crystal & space group & system & theory & remark & result & expt. \\
\hline
Bi2O3 (bismuth(III) oxide) & Fd-3m & - & r²SCAN+D3(BJ) & - & atomic volume 17.5 Å³/atom & Bi2O3 (P-421c): volume 16.88 Å³/atom (diffraction) \\
Ni8PtCo3 & C2/m & - & PBEsol & - & magnetic moment per atom 0.89 μB per atom & - \\
AuCu3-type Sn3Y & Pm-3m & - & SevenNet-l3i5 (machine-learned potential) & - & atomic volume 26.4 Å³/atom & - \\
zinc blende silicon carbide & - & - & HSE06 & - & computed E_g 2.26 eV & band gap 2.36 eV (3C, 298 K) \\
CoPdSi2 & P21/m & - & MACE-MPA-0 (machine-learned potential) & - & formation energy per atom -0.55 eV atom⁻¹ & - \\
InGaTe3 & C2/m & - & r²SCAN & - & formation energy per atom -0.25 eV atom⁻¹ & - \\
Si2GeO6 & C2 & +0.8% biaxial strain in the (010) plane & MACE-MPA-0 (machine-learned potential) & without LO-TO splitting & highest Γ-point phonon frequency 1086 cm-1 & - \\
LiReSbBi & I4/mmm & - & r²SCAN & - & density of states within about 0.2 eV of the Fermi energy 0.479 states/eV per atom; spin polarisation near the Fermi level 9.58 %; largest local magnetic moment (spin contribution) 0.545 Bohr magnetons & - \\
Mg2SSe & R-3m & - & MACE-MPA-0 (machine-learned potential) & - & atomic volume 19.2 Å³/atom & - \\
hexagonal diamond silicon & P63/mmc & +2.4% uniaxial strain along [0001] & PET-OMAD-S (machine-learned potential) & - & atomic volume 20.3 Å³/atom & unstrained Si (Fd-3m): volume 20.02 Å³/atom (298 K, diffraction) \\
AgGaSn2O6 & R3 & - & PBE & - & atomic volume 12.4 Å³/atom & - \\
TiSnSr2O6 & I4/m & - & PBE0+D3(BJ) & - & computed E_g 5.47 eV & - \\
CdCl2-type NiCl2 & R-3m & - & LDA & - & formation energy per atom -0.76 eV atom⁻¹ & formation enthalpy -305.6 kJ/mol (298 K) \\
Pt5La & P6/mmm & - & AM05 & doubtful: it includes the strain energy of another functional's geometry & formation energy per atom -0.72 eV atom⁻¹ & - \\
InAu2La & Fm-3m & on the lattice of TbAu2In & PBEsol & - & density of states within about 0.2 eV of the Fermi energy 0.414 states/eV per atom; average electron speed at the Fermi level 7.593 10⁵ m/s & - \\
alpha-silicon nitride & P31c & -2.4% biaxial strain in the (10-10) plane & GFN1-xTB (tight binding) & - & computed E_g 4.53 eV & unstrained Si3N4 (P31c): optical gap 5.6 eV (powder, diffuse reflectance edge) \\
magnesite (magnesium carbonate) & - & - & GW (G₀W₀@PBEsol) & - & computed E_g 8.23 eV & - \\
Ruddlesden-Popper Sr2TiO4 & I4/mmm & at 4 GPa & PBE & - & bulk modulus B 144 GPa & - \\
Mn3Li4O6F & C2/m & - & PBE+U & - & cell length a 9.187 Å; unit-cell edge length b 4.472 Å; c lattice constant 6.416 Å; conventional unit-cell parameter β 98.20 degrees & - \\
AlGa2YN4 & Cm & - & PET-MAD-S 1.6 (machine-learned potential) & - & bulk modulus B 161 GPa & - \\
Cu3AgCo2 & Pm & - & MACE-MPA-0 (machine-learned potential) & - & polycrystalline shear modulus in the Voigt-Reuss-Hill approximation 49.49 GPa; E_Hill 132.3 GPa; VRH Poisson's ratio 0.336; polycrystalline longitudinal sound velocity 4.701 km s⁻¹; aggregate shear-wave velocity V_S 2.334 km s⁻¹; Debye temperature Θ_D from the average sound velocity 334.4 K & - \\
RhRu11 & Pmm2 & - & WC & - & density of states within about 0.4 eV of the Fermi energy 0.878 states/eV per atom & - \\
AlB3N2P2 & P3m1 & at 1.5 GPa & PBE+D3(BJ) & - & density of states within about 0.2 eV of the Fermi energy 0.155 states/eV per atom & - \\
AgTi2 & I4/mmm & at 1.5 GPa & EAM (force field) & - & atomic volume 17.6 Å³/atom & - \\
Bi4MnGa7O18 & P2 & - & PBE+U & - & atomic volume 13.7 Å³/atom & - \\
CoNi3Si4 & Pm & - & r²SCAN & doubtful: it includes the strain energy of another functional's geometry & formation energy per atom -0.47 eV atom⁻¹ & - \\
Al10WNb & P312 & +3% biaxial strain in the (0001) plane, other dimensions held & MACE-MPA-0 (machine-learned potential) & - & ΔE vs. the undeformed cell 24.84 meV per atom; average in-plane stress (tensile positive) 7.777 GPa & - \\
SnTi2Pb3O9 & Cm & - & MACE-MPA-0 (machine-learned potential) & - & polycrystalline shear modulus in the Voigt-Reuss-Hill approximation 38.48 GPa; E_Hill 98.69 GPa & - \\
Zn6MnV & P4/mmm & - & PBEsol & doubtful & atomic volume 13.1 Å³/atom & - \\
TaNbN2 & Imm2 & - & SevenNet-l3i5+D3(BJ) (machine-learned potential) & without LO-TO splitting & highest Γ-point phonon frequency 509 cm-1 & - \\
In4Cu3 & I4/mmm & - & PET-OMat-S (machine-learned potential) & without LO-TO splitting & highest Γ-point phonon frequency 190 cm-1 & - \\
Al2Ga2P3As & Pm & +2.4% uniaxial strain along [100] & PBEsol & - & cell length a 6.906 Å; unit-cell edge length b 3.868 Å; c lattice constant 12.85 Å; mass density 3.547 g cm⁻³; mean NN distance 2.378 Å; minimum first-shell coordination distance d_min of Ga 2.359 Å & - \\